Relaxed structures from a DFT study of interstitial Au in Sb2Se3 (Pnma)

They can include metastable forms and reference structures, such as a clean host or a free molecule. Learned potentials proposed many of the starting structures, and made any amorphous part.

A periodic cell (AuSb24Se36, charge +3), relaxed in r2SCAN+rVV10:
61
Lattice="0 0 -11.609 0 -11.9659 0 -12.0115 0 0" pbc="T T T"
Sb -4.103 -8.969 -11.182
Sb -4.278 -0.985 -11.191
Sb -4.274 -4.974 -11.149
Se -10.881 -9.035 -11.015
Se -10.522 -5.054 -10.958
Se -10.53 -1 -10.985
Au -8.58 -8.959 -10.248
Se -6.693 -0.961 -10.173
Se -6.678 -5.042 -10.12
Sb -11.711 -3.026 -9.693
Sb -11.88 -11.11 -9.552
Se -6.256 -8.94 -9.646
Sb -11.868 -6.916 -9.528
Se -3.42 -11.031 -9.355
Se -3.489 -2.983 -9.377
Se -3.374 -6.931 -9.338
Se -9.581 -10.949 -8.155
Se -9.56 -7.067 -8.154
Se -9.517 -2.987 -8.098
Sb -5.592 -11.02 -7.711
Sb -5.553 -6.917 -7.722
Sb -5.613 -3.003 -7.745
Se -0.701 -8.979 -7.316
Se -0.659 -4.984 -7.341
Se -0.693 -1.027 -7.333
Se -4.443 -8.975 -6.389
Sb -10.327 -8.989 -6.268
Sb -10.286 -4.948 -6.308
Se -4.385 -4.864 -6.324
Se -4.414 -1.066 -6.344
Sb -10.323 -1.045 -6.315
Sb -1.764 -10.991 -5.393
Sb -1.738 -6.939 -5.396
Se -7.517 -7.012 -5.251
Sb -1.728 -2.987 -5.276
Se -7.54 -11.054 -5.219
Se -7.55 -3.045 -5.137
Se -11.262 -3.017 -4.367
Se -11.385 -11 -4.348
Se -11.362 -6.977 -4.35
Sb -6.355 -9.022 -3.918
Sb -6.286 -5.042 -3.894
Sb -6.313 -1.047 -3.865
Se -2.564 -8.971 -3.622
Se -2.455 -4.972 -3.528
Se -2.496 -1.028 -3.539
Se -8.622 -8.987 -2.4
Se -8.554 -5.014 -2.326
Se -8.554 -1.044 -2.287
Sb -0.385 -8.949 -2.187
Sb -0.301 -4.968 -1.919
Sb -0.334 -0.98 -1.933
Se -5.377 -10.904 -1.452
Se -5.358 -7.081 -1.499
Se -5.363 -3.029 -1.511
Se -1.553 -10.922 -0.694
Sb -7.805 -7.002 -0.705
Se -1.55 -6.965 -0.709
Sb -7.813 -11.068 -0.595
Se -1.544 -2.972 -0.619
Sb -7.706 -3.053 -0.396

A periodic cell (AuSb24Se36, charge +3, atomic moments summing to 1.4 μB), relaxed in r2SCAN+rVV10:
61
Lattice="0 0 -11.609 0 -11.9659 0 -12.0115 0 0" pbc="T T T"
Sb -4.295 -4.959 -11.252
Sb -4.291 -8.962 -11.086
Sb -4.343 -0.959 -11.101
Se -10.476 -9.121 -10.901
Se -10.494 -5.004 -10.937
Se -10.529 -0.937 -10.928
Au -8.439 -10.97 -10.292
Se -6.713 -4.991 -10.191
Se -6.67 -8.902 -9.927
Se -6.716 -1.036 -9.932
Sb -11.869 -10.985 -9.508
Sb -11.627 -6.995 -9.541
Sb -11.665 -3.006 -9.548
Se -3.481 -6.963 -9.381
Se -3.513 -2.981 -9.393
Se -3.445 -10.966 -9.313
Se -9.634 -10.985 -7.991
Se -9.464 -6.994 -8.014
Se -9.492 -2.976 -8.025
Sb -5.626 -10.937 -7.763
Sb -5.63 -6.929 -7.777
Sb -5.637 -3.008 -7.753
Se -0.651 -8.951 -7.262
Se -0.631 -5.002 -7.349
Se -0.665 -1.012 -7.257
Se -4.451 -8.896 -6.414
Se -4.411 -4.947 -6.409
Se -4.457 -1.011 -6.42
Sb -10.271 -4.986 -6.264
Sb -10.312 -8.876 -6.136
Sb -10.324 -1.1 -6.139
Se -7.495 -11.018 -5.271
Sb -1.742 -10.948 -5.344
Sb -1.749 -6.939 -5.309
Sb -1.775 -2.994 -5.304
Se -7.535 -6.968 -5.22
Se -7.548 -3.074 -5.212
Se -11.402 -10.97 -4.257
Se -11.352 -6.96 -4.298
Se -11.374 -3.014 -4.301
Sb -6.268 -8.977 -4.015
Sb -6.263 -1.059 -4.015
Sb -6.34 -5.015 -3.82
Se -2.509 -8.936 -3.541
Se -2.502 -4.982 -3.507
Se -2.545 -1.004 -3.55
Se -8.613 -8.888 -2.512
Se -8.61 -1.112 -2.506
Se -8.558 -5 -2.255
Sb -0.362 -8.963 -1.967
Sb -0.396 -0.957 -1.981
Sb -0.366 -4.956 -1.839
Se -5.343 -10.97 -1.657
Se -5.384 -7.022 -1.49
Se -5.393 -2.958 -1.482
Sb -7.83 -10.981 -1.21
Se -1.587 -10.931 -0.627
Se -1.541 -6.963 -0.56
Se -1.567 -2.94 -0.576
Sb -7.757 -6.957 -0.456
Sb -7.782 -3.054 -0.469

A periodic cell (AuSb24Se36, charge +1), relaxed in r2SCAN+rVV10:
61
Lattice="0 0 -11.609 0 -11.9659 0 -12.0115 0 0" pbc="T T T"
Sb -4.252 -8.923 -11.172
Sb -4.265 -4.931 -11.177
Sb -4.106 -0.942 -11.217
Se -10.507 -9.024 -10.966
Se -10.867 -1.048 -10.969
Se -10.507 -4.993 -10.948
Au -8.539 -0.928 -10.319
Se -6.645 -8.987 -10.134
Se -6.665 -4.93 -10.144
Sb -11.676 -7.007 -9.654
Se -6.239 -0.972 -9.673
Sb -11.834 -10.884 -9.519
Sb -11.826 -3.135 -9.478
Se -3.372 -10.881 -9.353
Se -3.443 -6.94 -9.385
Se -3.386 -3.011 -9.349
Se -9.578 -10.975 -8.075
Se -9.513 -6.981 -8.053
Se -9.578 -2.998 -8.043
Sb -5.554 -10.883 -7.772
Sb -5.586 -6.938 -7.786
Sb -5.547 -3.009 -7.73
Se -0.65 -8.946 -7.271
Se -0.65 -5.003 -7.266
Se -0.678 -0.982 -7.285
Se -4.39 -8.839 -6.357
Se -4.445 -0.95 -6.391
Se -4.388 -5.025 -6.347
Sb -10.274 -8.949 -6.239
Sb -10.278 -5.019 -6.22
Sb -10.307 -1 -6.224
Sb -1.762 -10.894 -5.377
Sb -1.767 -2.98 -5.373
Se -7.535 -10.958 -5.233
Se -7.522 -6.994 -5.206
Sb -1.76 -6.94 -5.243
Se -7.538 -3.04 -5.219
Se -11.396 -10.95 -4.313
Se -11.345 -6.985 -4.262
Se -11.392 -2.979 -4.324
Sb -6.3 -8.977 -3.923
Sb -6.333 -5.004 -3.878
Sb -6.404 -1.006 -3.866
Se -2.573 -0.974 -3.599
Se -2.491 -8.945 -3.504
Se -2.496 -4.951 -3.504
Se -8.63 -0.978 -2.36
Se -8.539 -8.891 -2.349
Se -8.557 -5.029 -2.317
Sb -0.416 -0.933 -2.123
Sb -0.302 -8.911 -1.945
Sb -0.322 -4.913 -1.922
Se -5.35 -11.013 -1.486
Se -5.346 -6.955 -1.503
Se -5.365 -2.893 -1.459
Sb -7.812 -10.86 -0.657
Se -1.547 -10.92 -0.665
Se -1.518 -6.918 -0.612
Sb -7.821 -3.064 -0.606
Se -1.559 -2.914 -0.64
Sb -7.705 -6.974 -0.416

A periodic cell (AuSb24Se36, charge +2, atomic moments summing to 0.7 μB), relaxed in r2SCAN+rVV10:
61
Lattice="0 0 -11.609 0 -11.9659 0 -12.0115 0 0" pbc="T T T"
Sb -4.255 -8.92 -11.171
Sb -4.263 -4.927 -11.182
Sb -4.101 -0.94 -11.211
Se -10.874 -1.044 -10.966
Se -10.507 -9.029 -10.949
Se -10.509 -4.985 -10.945
Au -8.548 -0.924 -10.297
Se -6.667 -4.919 -10.151
Se -6.655 -8.987 -10.135
Sb -11.681 -7.005 -9.657
Se -6.241 -0.96 -9.666
Sb -11.847 -10.884 -9.511
Sb -11.84 -3.131 -9.483
Se -3.371 -10.879 -9.351
Se -3.459 -6.935 -9.384
Se -3.391 -3.006 -9.351
Se -9.571 -10.996 -8.091
Se -9.514 -6.975 -8.054
Se -9.575 -2.982 -8.068
Sb -5.549 -10.88 -7.755
Sb -5.591 -6.942 -7.773
Sb -5.553 -3.007 -7.725
Se -0.66 -8.947 -7.283
Se -0.669 -5.005 -7.277
Se -0.688 -0.983 -7.286
Se -4.438 -0.95 -6.39
Sb -10.284 -8.947 -6.258
Se -4.388 -8.831 -6.343
Se -4.393 -5.024 -6.342
Sb -10.297 -5.014 -6.243
Sb -10.317 -0.996 -6.226
Sb -1.754 -10.9 -5.371
Sb -1.766 -2.983 -5.369
Se -7.528 -10.954 -5.238
Se -7.532 -6.993 -5.176
Sb -1.745 -6.947 -5.243
Se -7.537 -3.033 -5.218
Se -11.383 -10.947 -4.313
Se -11.316 -6.987 -4.279
Se -11.389 -2.987 -4.324
Sb -6.291 -8.981 -3.914
Sb -6.32 -4.996 -3.879
Sb -6.381 -1.001 -3.884
Se -2.568 -0.975 -3.592
Se -2.481 -8.946 -3.501
Se -2.497 -4.966 -3.506
Se -8.623 -0.97 -2.373
Se -8.545 -8.913 -2.335
Se -8.553 -5.01 -2.305
Sb -0.403 -0.94 -2.128
Sb -0.3 -8.92 -1.938
Sb -0.327 -4.927 -1.923
Se -5.352 -11.019 -1.49
Se -5.348 -6.956 -1.506
Se -5.374 -2.889 -1.46
Sb -7.804 -10.881 -0.666
Se -1.544 -10.925 -0.671
Se -1.52 -6.928 -0.608
Sb -7.819 -3.049 -0.607
Se -1.553 -2.918 -0.65
Sb -7.7 -6.974 -0.409

A periodic cell (AuSb24Se36, charge -1), relaxed in r2SCAN+rVV10:
61
Lattice="0 0 -11.609 0 -11.9659 0 -12.0115 0 0" pbc="T T T"
Sb -4.279 -1.057 -11.252
Sb -4.222 -8.966 -11.155
Sb -4.275 -4.9 -11.245
Se -10.384 -8.985 -11.129
Se -10.353 -4.932 -11.068
Se -10.321 -1.205 -11.148
Se -6.653 -8.972 -10.139
Se -6.635 -4.982 -10.131
Se -6.653 -1.009 -10.134
Sb -11.861 -10.85 -10.006
Sb -11.853 -7.124 -9.952
Sb -11.647 -3.02 -9.848
Se -3.472 -2.983 -9.386
Se -3.563 -10.986 -9.343
Au -1.687 -9.005 -9.309
Se -3.529 -6.952 -9.346
Se -9.601 -10.905 -8.095
Se -9.583 -7.065 -8.084
Se -9.518 -2.992 -8.062
Sb -5.65 -2.956 -7.805
Sb -5.746 -10.922 -7.729
Sb -5.712 -6.943 -7.734
Se -0.707 -5.04 -7.259
Se -0.721 -0.91 -7.239
Se -0.65 -8.964 -6.84
Se -4.472 -0.943 -6.459
Se -4.48 -8.938 -6.431
Se -4.47 -4.946 -6.437
Sb -10.112 -8.997 -6.306
Sb -10.297 -5.022 -6.344
Sb -10.299 -0.996 -6.347
Sb -1.741 -2.977 -5.382
Sb -1.772 -10.993 -5.251
Se -7.502 -11.02 -5.155
Se -7.509 -7.002 -5.163
Sb -1.766 -6.915 -5.244
Se -7.521 -3.01 -5.199
Se -11.355 -2.984 -4.388
Se -11.399 -6.914 -4.154
Se -11.414 -11.011 -4.145
Sb -6.327 -9.001 -3.805
Sb -6.35 -4.986 -3.818
Sb -6.3 -1.049 -3.829
Se -2.488 -4.887 -3.459
Se -2.498 -1.068 -3.469
Se -2.577 -8.946 -3.433
Se -8.503 -8.975 -2.263
Se -8.531 -4.98 -2.279
Se -8.478 -1.006 -2.286
Sb -0.283 -8.957 -2.157
Sb -0.24 -4.895 -1.998
Sb -0.244 -1.064 -2.027
Se -5.33 -10.97 -1.524
Se -5.343 -6.971 -1.535
Se -5.333 -2.978 -1.492
Se -1.446 -11.008 -0.699
Se -1.448 -6.893 -0.661
Se -1.514 -2.975 -0.532
Sb -7.703 -10.987 -0.448
Sb -7.705 -6.98 -0.447
Sb -7.853 -2.989 -0.431

A periodic cell (AuSb24Se36, atomic moments summing to 0.6 μB), relaxed in r2SCAN+rVV10:
61
Lattice="0 0 -11.609 0 -11.9659 0 -12.0115 0 0" pbc="T T T"
Sb -4.259 -1.051 -11.258
Sb -4.273 -8.963 -11.214
Sb -4.258 -4.909 -11.238
Se -10.383 -9.017 -11.102
Se -10.365 -1.146 -11.061
Se -10.38 -4.974 -11.025
Se -6.66 -8.97 -10.154
Se -6.622 -4.986 -10.137
Se -6.631 -0.994 -10.143
Sb -11.831 -10.9 -9.956
Sb -11.808 -7.106 -9.937
Sb -11.685 -3.03 -9.808
Se -3.53 -10.965 -9.373
Se -3.498 -6.976 -9.371
Se -3.459 -2.983 -9.39
Au -1.686 -9.009 -9.153
Se -9.601 -10.92 -8.101
Se -9.586 -7.047 -8.097
Se -9.54 -3.001 -8.064
Sb -5.644 -2.955 -7.828
Sb -5.704 -10.918 -7.731
Sb -5.674 -6.954 -7.741
Se -0.72 -5.028 -7.254
Se -0.72 -0.932 -7.248
Se -0.628 -8.947 -6.826
Se -4.468 -0.949 -6.458
Se -4.449 -8.937 -6.424
Se -4.468 -4.945 -6.444
Sb -10.084 -8.996 -6.312
Sb -10.307 -5.021 -6.34
Sb -10.301 -0.998 -6.341
Sb -1.743 -2.968 -5.39
Se -7.511 -11.008 -5.183
Sb -1.783 -10.996 -5.249
Se -7.514 -7.003 -5.188
Sb -1.79 -6.891 -5.232
Se -7.545 -3.016 -5.223
Se -11.369 -2.986 -4.357
Se -11.411 -11.003 -4.175
Se -11.411 -6.917 -4.17
Sb -6.367 -4.986 -3.851
Sb -6.339 -1.049 -3.861
Sb -6.329 -8.997 -3.813
Se -2.51 -4.889 -3.46
Se -2.507 -1.05 -3.47
Se -2.559 -8.953 -3.437
Se -8.51 -8.977 -2.275
Se -8.533 -4.974 -2.271
Se -8.502 -1.013 -2.278
Sb -0.267 -8.956 -2.15
Sb -0.265 -4.92 -2.024
Sb -0.263 -1.04 -2.039
Se -5.34 -10.975 -1.536
Se -5.35 -6.966 -1.541
Se -5.334 -2.976 -1.49
Se -1.438 -10.982 -0.676
Se -1.444 -6.92 -0.655
Se -1.501 -2.966 -0.554
Sb -7.713 -10.986 -0.461
Sb -7.718 -6.981 -0.461
Sb -7.792 -2.99 -0.436

A periodic cell (AuSb24Se36, charge +3), relaxed in r2SCAN+rVV10:
61
Lattice="0 0 -11.609 0 -11.9659 0 -12.0115 0 0" pbc="T T T"
Sb -4.328 -5.338 -11.237
Sb -4.365 -9.328 -11.099
Sb -4.215 -1.352 -11.084
Se -10.624 -8.765 -10.941
Se -10.497 -4.81 -10.908
Se -10.444 -0.655 -10.934
Au -8.444 -11.178 -10.314
Se -6.756 -5.251 -10.159
Se -6.556 -1.377 -9.951
Se -6.809 -9.234 -9.947
Sb -11.766 -6.769 -9.591
Sb -11.857 -10.708 -9.524
Se -3.587 -7.298 -9.402
Se -3.414 -3.306 -9.369
Sb -11.595 -2.824 -9.428
Se -3.435 -11.221 -9.323
Se -9.571 -10.777 -8.072
Se -9.547 -6.771 -8.034
Se -9.412 -2.753 -7.979
Sb -5.624 -11.195 -7.774
Sb -5.589 -3.223 -7.808
Sb -5.691 -7.121 -7.665
Se -0.674 -8.764 -7.303
Se -0.614 -4.696 -7.342
Se -0.657 -0.789 -7.257
Se -4.466 -9.14 -6.425
Se -4.392 -5.232 -6.373
Se -4.433 -1.235 -6.422
Sb -10.244 -4.759 -6.254
Sb -10.338 -8.591 -6.166
Sb -10.327 -0.827 -6.12
Sb -1.737 -2.766 -5.355
Se -7.46 -11.245 -5.276
Sb -1.735 -10.684 -5.339
Sb -1.74 -6.708 -5.253
Se -7.523 -7.211 -5.193
Se -7.509 -3.297 -5.18
Se -11.28 -6.767 -4.323
Se -11.354 -2.768 -4.29
Se -11.395 -10.741 -4.246
Sb -6.215 -9.214 -4.034
Sb -6.239 -1.283 -3.99
Sb -6.325 -5.225 -3.745
Se -2.535 -0.801 -3.562
Se -2.51 -8.704 -3.531
Se -2.447 -4.769 -3.503
Se -8.582 -9.128 -2.489
Se -8.587 -1.283 -2.46
Se -8.547 -5.195 -2.223
Sb -0.373 -0.712 -2.083
Sb -0.344 -8.713 -1.872
Sb -0.303 -4.72 -1.816
Se -5.302 -11.247 -1.672
Se -5.407 -7.276 -1.472
Se -5.361 -3.232 -1.496
Sb -7.762 -11.2 -1.197
Se -1.575 -10.703 -0.637
Se -1.574 -6.689 -0.557
Se -1.442 -2.694 -0.572
Sb -7.807 -7.193 -0.469
Sb -7.704 -3.279 -0.358

A periodic cell (AuSb24Se36, charge +1), relaxed in HSE06:
61
Lattice="0 0 -11.609 0 -11.9659 0 -12.0115 0 0" pbc="T T T"
Sb -4.261 -8.907 -11.181
Sb -4.272 -4.933 -11.189
Sb -4.147 -0.936 -11.228
Se -10.517 -9.022 -10.946
Se -10.519 -4.995 -10.929
Se -10.886 -1.041 -10.93
Au -8.549 -0.934 -10.323
Se -6.643 -4.938 -10.162
Se -6.625 -8.975 -10.15
Se -6.245 -0.968 -9.696
Sb -11.644 -7.01 -9.633
Sb -11.8 -10.877 -9.49
Sb -11.796 -3.141 -9.459
Se -3.398 -10.879 -9.39
Se -3.463 -6.935 -9.413
Se -3.413 -3.01 -9.387
Se -9.595 -10.976 -8.037
Se -9.533 -6.986 -8.017
Se -9.595 -2.998 -8.014
Sb -5.515 -10.88 -7.783
Sb -5.547 -6.933 -7.784
Sb -5.51 -3.004 -7.751
Se -0.639 -8.946 -7.256
Se -0.64 -5.002 -7.255
Se -0.67 -0.981 -7.267
Se -4.392 -8.836 -6.368
Se -4.389 -5.022 -6.358
Se -4.448 -0.95 -6.414
Sb -10.291 -8.957 -6.226
Sb -10.295 -5.019 -6.213
Sb -10.327 -1.005 -6.211
Sb -1.746 -10.893 -5.382
Sb -1.752 -2.977 -5.378
Sb -1.753 -6.939 -5.253
Se -7.528 -10.956 -5.216
Se -7.522 -6.992 -5.185
Se -7.534 -3.037 -5.201
Se -11.409 -10.955 -4.321
Se -11.36 -6.984 -4.289
Se -11.405 -2.98 -4.335
Sb -6.329 -8.977 -3.911
Sb -6.355 -5.004 -3.874
Sb -6.421 -1.005 -3.867
Se -2.561 -0.972 -3.627
Se -2.482 -8.94 -3.535
Se -2.486 -4.955 -3.535
Se -8.51 -8.896 -2.322
Se -8.526 -5.03 -2.297
Se -8.585 -0.979 -2.336
Sb -0.444 -0.936 -2.116
Sb -0.346 -8.915 -1.958
Sb -0.365 -4.917 -1.939
Se -5.349 -11.003 -1.485
Se -5.366 -6.957 -1.494
Se -5.369 -2.898 -1.457
Se -1.544 -10.921 -0.677
Sb -7.783 -10.85 -0.665
Se -1.56 -2.922 -0.659
Se -1.515 -6.923 -0.625
Sb -7.794 -3.088 -0.613
Sb -7.683 -6.975 -0.387

A periodic cell (AuSb24Se36, net moment 1 μB), relaxed in HSE06:
61
Lattice="0 0 -11.609 0 -11.9659 0 -12.0115 0 0" pbc="T T T"
Sb -4.266 -4.908 -11.255
Sb -4.266 -1.043 -11.277
Sb -4.289 -8.964 -11.239
Se -10.363 -9.006 -11.091
Se -10.385 -4.968 -11.005
Se -10.371 -1.138 -11.034
Se -6.641 -8.97 -10.173
Se -6.597 -4.987 -10.154
Se -6.603 -0.995 -10.16
Sb -11.787 -10.887 -9.963
Sb -11.769 -7.111 -9.938
Sb -11.656 -3.026 -9.795
Se -3.556 -10.951 -9.406
Se -3.526 -6.988 -9.41
Se -3.496 -2.979 -9.427
Au -1.689 -9.009 -9.152
Se -9.627 -10.931 -8.076
Se -9.61 -7.046 -8.074
Se -9.56 -3.003 -8.036
Sb -5.632 -6.951 -7.757
Sb -5.614 -2.956 -7.834
Sb -5.657 -10.917 -7.744
Se -0.71 -5.031 -7.243
Se -0.713 -0.929 -7.242
Se -0.638 -8.951 -6.812
Se -4.473 -4.943 -6.458
Se -4.471 -0.956 -6.472
Se -4.452 -8.937 -6.437
Sb -10.107 -9.001 -6.319
Sb -10.323 -5.018 -6.329
Sb -10.322 -1.009 -6.33
Sb -1.718 -2.962 -5.389
Se -7.498 -11 -5.175
Sb -1.758 -11.009 -5.232
Se -7.502 -7.007 -5.18
Sb -1.768 -6.875 -5.221
Se -7.535 -3.018 -5.202
Se -11.375 -2.989 -4.364
Se -11.414 -10.998 -4.184
Se -11.419 -6.927 -4.18
Sb -6.374 -1.043 -3.855
Sb -6.364 -8.997 -3.802
Sb -6.4 -4.997 -3.842
Se -2.546 -8.953 -3.466
Se -2.515 -4.87 -3.477
Se -2.511 -1.069 -3.482
Se -8.491 -8.978 -2.247
Sb -0.295 -8.956 -2.156
Se -8.509 -4.971 -2.243
Se -8.475 -1.023 -2.244
Sb -0.299 -1.028 -2.051
Sb -0.303 -4.923 -2.041
Se -5.365 -10.978 -1.526
Se -5.373 -6.965 -1.526
Se -5.363 -2.974 -1.472
Se -1.424 -10.983 -0.671
Se -1.425 -6.92 -0.659
Se -1.494 -2.967 -0.578
Sb -7.705 -10.991 -0.452
Sb -7.71 -6.982 -0.453
Sb -7.782 -2.997 -0.424

A periodic cell (AuSb24Se36, charge -1), relaxed in HSE06:
61
Lattice="0 0 -11.609 0 -11.9659 0 -12.0115 0 0" pbc="T T T"
Sb -4.303 -4.887 -11.275
Sb -4.309 -1.066 -11.276
Sb -4.264 -8.968 -11.18
Se -10.354 -8.966 -11.119
Se -10.334 -4.921 -11.054
Se -10.305 -1.227 -11.148
Se -6.648 -8.977 -10.161
Se -6.647 -1 -10.15
Sb -11.866 -10.8 -10.056
Se -6.619 -4.999 -10.143
Sb -11.824 -7.127 -9.989
Sb -11.614 -3.019 -9.865
Se -3.57 -10.963 -9.381
Se -3.536 -6.984 -9.384
Se -3.505 -2.982 -9.421
Au -1.684 -8.984 -9.28
Se -9.617 -10.903 -8.065
Se -9.593 -7.067 -8.059
Se -9.552 -2.99 -8.026
Sb -5.623 -2.959 -7.819
Sb -5.685 -10.92 -7.748
Sb -5.654 -6.956 -7.749
Se -0.704 -5.041 -7.223
Se -0.717 -0.913 -7.199
Se -0.654 -8.965 -6.808
Se -4.467 -4.946 -6.464
Se -4.472 -0.955 -6.479
Se -4.467 -8.946 -6.433
Sb -10.118 -8.997 -6.322
Sb -10.312 -5.019 -6.34
Sb -10.311 -0.992 -6.342
Sb -1.722 -2.968 -5.355
Sb -1.748 -11.001 -5.242
Sb -1.747 -6.905 -5.24
Se -7.52 -3.016 -5.186
Se -7.499 -11.018 -5.14
Se -7.495 -7.003 -5.148
Se -11.36 -2.988 -4.385
Se -11.432 -11.006 -4.129
Se -11.422 -6.915 -4.139
Sb -6.357 -9.005 -3.797
Sb -6.378 -4.994 -3.815
Sb -6.337 -1.048 -3.835
Se -2.488 -4.881 -3.457
Se -2.49 -1.076 -3.463
Se -2.554 -8.943 -3.437
Se -8.513 -4.981 -2.257
Se -8.461 -1.022 -2.26
Se -8.489 -8.977 -2.245
Sb -0.284 -8.943 -2.201
Sb -0.286 -4.887 -1.996
Sb -0.273 -1.068 -2.019
Se -5.358 -10.984 -1.519
Se -5.365 -6.965 -1.527
Se -5.346 -2.979 -1.472
Se -1.429 -11.001 -0.707
Se -1.429 -6.901 -0.663
Se -1.516 -2.976 -0.532
Sb -7.7 -10.998 -0.443
Sb -7.703 -6.978 -0.447
Sb -7.851 -2.995 -0.422

A periodic cell (AuSb24Se36, charge +3, net moment 2 μB), relaxed in HSE06:
61
Lattice="0 0 -11.609 0 -11.9659 0 -12.0115 0 0" pbc="T T T"
Sb -4.313 -4.949 -11.28
Sb -4.314 -8.951 -11.089
Sb -4.359 -0.954 -11.107
Se -10.49 -9.127 -10.882
Se -10.502 -5.011 -10.922
Se -10.537 -0.936 -10.901
Au -8.439 -10.967 -10.286
Se -6.699 -4.989 -10.212
Se -6.666 -8.901 -9.937
Se -6.704 -1.032 -9.945
Sb -11.834 -10.991 -9.486
Sb -11.59 -6.998 -9.516
Sb -11.627 -3.025 -9.524
Se -3.517 -6.957 -9.415
Se -3.551 -2.977 -9.427
Se -3.47 -10.96 -9.34
Se -9.635 -10.991 -7.99
Se -9.469 -7.004 -7.98
Se -9.497 -2.98 -7.994
Sb -5.599 -10.931 -7.766
Sb -5.604 -6.937 -7.776
Sb -5.615 -2.99 -7.755
Se -0.602 -5.003 -7.352
Se -0.635 -8.954 -7.249
Se -0.647 -1.013 -7.249
Se -4.461 -8.897 -6.415
Se -4.416 -4.944 -6.434
Se -4.469 -1.005 -6.419
Sb -10.274 -4.992 -6.263
Sb -10.329 -8.881 -6.119
Sb -10.339 -1.11 -6.127
Sb -1.727 -10.947 -5.36
Se -7.493 -11.016 -5.26
Sb -1.738 -6.942 -5.317
Sb -1.763 -2.988 -5.315
Se -7.535 -6.964 -5.195
Se -7.547 -3.071 -5.192
Se -11.415 -10.974 -4.274
Se -11.361 -6.967 -4.318
Se -11.384 -3.017 -4.321
Sb -6.303 -8.985 -4.004
Sb -6.296 -1.052 -4.007
Sb -6.37 -5.012 -3.808
Se -2.501 -8.936 -3.575
Se -2.529 -1.009 -3.583
Se -2.474 -4.979 -3.539
Se -8.592 -8.907 -2.49
Se -8.589 -1.089 -2.485
Se -8.532 -4.999 -2.228
Sb -0.4 -8.96 -1.984
Sb -0.428 -0.955 -1.987
Sb -0.393 -4.961 -1.857
Se -5.33 -10.967 -1.653
Se -5.402 -7.019 -1.48
Se -5.417 -2.953 -1.467
Sb -7.796 -10.979 -1.207
Se -1.585 -10.931 -0.645
Se -1.535 -6.967 -0.577
Se -1.561 -2.948 -0.593
Sb -7.741 -6.939 -0.434
Sb -7.773 -3.068 -0.444

A periodic cell (AuSb24Se36, charge +3), relaxed in HSE06 with forces of up to 0.11 eV/Å left:
61
Lattice="0 0 -11.609 0 -11.9659 0 -12.0115 0 0" pbc="T T T"
Sb -4.328 -4.677 -11.274
Sb -4.148 -8.677 -11.05
Sb -4.423 -0.697 -11.112
Se -10.697 -1.204 -10.979
Se -10.368 -9.408 -10.928
Se -10.559 -5.107 -10.898
Au -8.435 -10.88 -10.321
Se -6.715 -4.848 -10.182
Se -6.483 -8.698 -9.963
Se -6.792 -0.807 -9.95
Sb -11.812 -11.183 -9.559
Sb -11.821 -3.156 -9.634
Se -3.408 -6.735 -9.353
Se -3.667 -2.767 -9.416
Se -3.456 -10.82 -9.319
Sb -11.603 -7.033 -9.345
Se -9.599 -11.136 -8.086
Se -9.605 -3.114 -8.087
Se -9.408 -7.171 -7.976
Sb -5.609 -10.787 -7.775
Sb -5.554 -6.825 -7.814
Sb -5.69 -2.909 -7.662
Se -0.537 -5.271 -7.434
Se -0.671 -1.105 -7.28
Se -0.633 -9.105 -7.223
Se -4.466 -8.788 -6.396
Se -4.425 -4.786 -6.381
Se -4.518 -0.882 -6.413
Sb -10.199 -5.116 -6.326
Sb -10.354 -1.319 -6.211
Sb -10.352 -9.041 -6.044
Sb -1.732 -11.089 -5.392
Sb -1.739 -7.106 -5.365
Se -7.509 -10.904 -5.262
Se -7.553 -6.854 -5.154
Sb -1.779 -3.092 -5.226
Se -7.585 -2.961 -5.163
Se -11.324 -3.163 -4.398
Se -11.431 -11.102 -4.271
Se -11.354 -7.095 -4.342
Sb -6.323 -8.876 -3.979
Sb -6.293 -0.935 -4.047
Sb -6.385 -4.916 -3.764
Se -2.52 -9.052 -3.605
Se -2.527 -1.159 -3.572
Se -2.422 -5.1 -3.537
Se -8.591 -8.827 -2.447
Se -8.6 -0.965 -2.434
Se -8.536 -4.915 -2.182
Sb -0.391 -9.1 -2.099
Sb -0.4 -1.091 -1.897
Sb -0.356 -5.089 -1.82
Se -5.301 -10.811 -1.636
Se -5.356 -6.878 -1.474
Se -5.445 -2.805 -1.432
Sb -7.754 -10.865 -1.2
Se -1.6 -11.048 -0.697
Se -1.479 -7.109 -0.616
Se -1.625 -3.104 -0.597
Sb -7.838 -2.96 -0.462
Sb -7.628 -6.831 -0.295
